Computed values

DFT-LDA predicts that zinc-blende GaSb (F-43m) (+1.6% uniaxial strain along [001], other dimensions held) has a theoretical electronic band gap of 0.00 eV. Measurements on unstrained GaSb (zincblende, F-43m) find a band gap of 0.81 eV (4 K).
GLLB-SC predicts that In2AlN3 (Cmc21) has a theoretical electronic band gap of 1.36 eV.
r2SCAN+D3(BJ) gives NbVCSi (R3m) a theoretical electronic band gap of 0.00 eV.
DFT (PBE) gives AgSbS2 (C2/m) (cell parameters taken from AuSbS2) a theoretical electronic band gap of 0.00 eV. Experimentally, unstrained AgSbS2 (phase not stated) has a band gap of 1.73 eV.
BLYP gives SrGaAl2As (P3m1) a theoretical electronic band gap of 0.00 eV.
GFN1-xTB (tight binding) predicts that ordered Ta0.25Nb0.75SSe (P3m1) ((0001) plane strained biaxially by +1.2%) has a theoretical electronic band gap of 0.00 eV.
DFT-LDA predicts that NbMoCN (C2) (-2% biaxial strain in the (001) plane) has a theoretical electronic band gap of 0.00 eV.
PBE0 gives ordered Hg0.5Zn0.5Se0.5Te0.5 (R3m) a theoretical electronic band gap of 1.11 eV.